Simulation summary

Ag1 In1 O8 Se2 (R-3); DFT-HSE06; calculated band gap 3.72 eV
BaHgMnBr4 (P21/m); DFT-HSE06; calculated band gap 3.81 eV
ScMg2Bi (P4/mmm); DFT-r2SCAN; calculated band gap 0.00 eV
O3 Sn1 Ti1 (P2_1/m); DFT-HSE06; calculated band gap 3.09 eV; vs observed: O3 Sn1 Ti1 (R-3): band gap = 1.82 eV (powder, diffuse reflectance)